Simulation summary

formula; symmetry; theory; result; measured
weissbergite (S2SbTl); -; HSE06 hybrid DFT; "unit cell dimension a 6.306 angstrom; cell parameter along the b axis 6.633 angstrom; unit-cell edge length c 11.869 angstrom; unit cell angle ∠(b, c) 101.42 deg; angle between the a and c axes 97.24 deg; interaxial angle gamma 105.17 deg"; a = 6.123, b = 6.293, c = 11.838 Å (on the paper's own axes)
GdPdBi; F-43m; optB88-vdW; spin moment at the Gd site 6.94 Bohr magnetons; -
orthorhombic C2LuNi; Amm2, no. 38; r2SCAN meta-GGA; E_coh 6.45 eV atom⁻¹; -
rhombohedral Fe2LuO4; R-3m, no. 166; r2SCAN0; calculated smallest direct gap 2.18 eV; band gap = 0.5 eV (optical spectroscopy)